Si₃Ge₂C₇ (space group Cm, No. 8) was studied in DFT-LDA (remark: doubtful: it includes the strain energy of another functional's geometry), where its excess enthalpy over a mechanical mixture of Cm Si₅C₇ and Cm Ge₅C₇ equals 15.98 meV/atom.
ZrCuSn2 (space group P4/nmm) was studied in PET-OMat-S (machine-learned potential), where its VRH shear modulus G equals 42.19 GPa, its polycrystalline Young's modulus (Hill) equals 109.7 GPa, its elastic constant C11 equals 150.9 GPa, its elastic constant C12 equals 68.51 GPa, its elastic constant C13 equals 66.68 GPa and its elastic constant C33 equals 122.8 GPa.
A neutral As vacancy (next to 6 Ag and 3 Na) in Na3Sc3Ag6As4P2 (space group P321) (36-atom cell, from the pure elements) was studied in SevenNet-l3i5 (machine-learned potential), where its formation energy equals 1.28 eV.
V substituting for Nb (site 1 of 2) in Hf2Nb4C5 (space group C2) (1 in 12) was studied in DFT (PBE), where its a equals 5.564 Å, its b equals 9.524 Å, its unit-cell parameter c equals 5.558 Å, its avg. dopant–NN distance (5 neighbors) equals 2.168 Å and its per-atom volume change ΔV/V_0 equals -0.915 %.
The (110) surface of zinc-blende SiGe (space group F-43m) (11.7 Å film, hydrogen-capped) was studied in DFT (PBEsol), where its conduction band minimum below the vacuum level equals 3.57 eV.
The (001) surface plane of arsenopyrite-type CoSb₂ (11.5 Å slab) was studied in MACE-MPA-0 (machine-learned potential) (remark: doubtful), where its surface formation energy equals 0.77 J/m².
Within PET-OMat-S (machine-learned potential), the (100) surface plane of MnP-type PdSi (space group Pnma, No. 62) (5.6 Å slab) is found to have a surface formation energy of 1.34 J/m².
MoP (space group P3m1, No. 156) was studied in DFT (PBE), where its a equals 3.241 Å and its unit-cell parameter c equals 3.194 Å.
The (112̄0) surface plane of InBP₂ (space group R3m, No. 160) (5.4 Å slab) was studied in DFT (PBE), where its IP equals 4.14 eV.
Si₄SnGe₃ (space group Pm3̄m, No. 221) was studied in DFT (PBE), where its DOS near E_F (about ±0.4 eV) equals 0.582 states/eV per atom.
The (100) surface plane of tetragonal WO₃ (space group P4/ncc, No. 130) (10.7 Å slab) was studied in PET-OMAD-S (machine-learned potential), where its surface formation energy equals 0.88 J/m².
Ba₂TeS (space group P4/mmm, No. 123) was studied in GLLB-SC, where its m_h* (harmonic average over directions) equals 0.427 m₀.
AgCrSeTe (space group R3m, No. 160) was studied in vdW-DF-cx, where its magnetization M equals 0.75 μB per atom.
Within r2SCAN meta-GGA, a neutral Ni vacancy in NiCO3 (space group R-3c) (40-atom cell, from the pure elements) (remark: doubtful: it includes the strain energy of another functional's geometry) is found to have a formation energy of 4.54 eV.
Sr₂VTaO₆ (space group P4/mmm, No. 123) was studied in DFT (PBE), where its magnetization M equals 0.20 μB per atom.
CuAuSn (space group I4/mmm, No. 139) was studied in DFT (PBEsol), where its calculated band-gap energy equals 0.00 eV.
Within DFT (PBEsol), NaLi₃ScNbN₄ (space group Pm, No. 6) is found to have an electron effective mass of 0.46 m₀.
A sheet of 1T-SnSe2 (space group P-3m1) (3 layers) was studied in PBE+D3, where its conduction band minimum below the vacuum level equals 5.39 eV. Experimentally, SnSe2 (P-3m1) has an electron affinity of 5.18 eV (n-type).
Within DFT (PBE), substitutional gold on the lead site in La₂PbS₄ (space group I4̄2d, No. 122) (1 of 4 replaced) is found to have a substitution energy E_sub of 2.74 eV.
Within DFT (PBE), Ba₂ZnBiSb (space group Ima2, No. 46) is found to have a calculated band-gap energy of 0.19 eV.
The (0001) surface of Ag3AuS2 (space group R32) (11.0 Å film) was studied in HSE06@PBE, where its conduction band minimum below the vacuum level equals 4.54 eV.
A neutral copper interstitial in Zn₂SSe (space group P4̄m2, No. 115) (32-atom cell, chemical potentials of the pure elements) was studied in DFT (PBEsol), where its formation energy equals 2.76 eV.
WAu₃ (space group Fm3̄m, No. 225) was studied in r2SCAN meta-GGA, where its average volume per atom equals 17.0 Å³ per atom.
Substitutional silicon on the gallium site in YTi₂Ga₄ (space group I4/mmm, No. 139) (1 of 16 replaced) was studied in DFT-LDA, where its DOS near E_F (about ±0.4 eV) equals 0.746 states/eV per atom.
Within SevenNet-0 (machine-learned potential), IrPd₂NiGe₂ (space group P2₁/m, No. 11) is found to have an average volume per atom of 14.9 Å³ per atom.
The (010) surface plane of ZrTiSiGe (space group P2₁/m, No. 11) (7.4 Å slab) was studied in revPBE, where its DOS near E_F (about ±0.2 eV) equals 0.637 states/eV per atom.
AlGaSb₂ (space group P4̄m2, No. 115) was studied in MS2 (remark: doubtful: it includes the strain energy of another functional's geometry), where its excess enthalpy over a mechanical mixture of F4̄3m GaSb and F4̄3m AlSb equals 2.383 meV/atom.
The (010) surface plane of InGaPAs (space group Cm, No. 8) (10.2 Å slab) was studied in r2SCAN meta-GGA, where its IP equals 5.30 eV.
The (112̄0) surface plane of Si₅C (space group P3m1, No. 156) (3.6 Å slab) was studied in PW91, where its calculated band-gap energy equals 0.63 eV.
Within DFT (PBEsol), KInTe2 (space group I4/mcm) is found to have an average volume per atom of 33.3 Å³ per atom. In the lab, KInTe2 (I4/mcm) shows a volume of 33.78 Å³/atom (296 K, diffraction).
Within WC, substitutional tin on the arsenic site in LiAsF₆ (space group R3̄, No. 148) (1 of 4 replaced) is found to have a substitution energy E_sub of 1.07 eV.
hcp Al was studied in DFT (PBE), where its DOS near E_F (about ±0.4 eV) equals 0.425 states/eV per atom and its highest Γ-point phonon frequency of the simulation cell equals 302.6 cm⁻¹.